First-principles data

1. antiferrodistortive STO, -1% uniaxial deformation along [001]: DFT-PBEsol volume 11.7 Å³ per atom [measured: unstrained SrTiO3 (I4/mcm): volume = 11.84 Å³/atom (diffraction)]
2. α-tin monoxide, +1.6% biaxial strain parallel to (100), zero out-of-plane strain: DFT (LDA) calculated band gap 0.25 eV [measured: unstrained SnO (P4/nmm): band gap = 0.7 eV (indirect, approximate)]
3. α-gallium(III) oxide: DFT (LDA) volume 9.6 Å³ per atom [measured: Ga2O3 (C2/m): volume = 10.44 Å³/atom (273 K, diffraction)]
4. ScGaAl2O6 [No. 146], (0001) biaxial strain, ε = +4.5%: CHGNet 0.3.0 (machine-learned potential) (remark: without LO-TO splitting) highest zone-center phonon frequency 643 cm⁻¹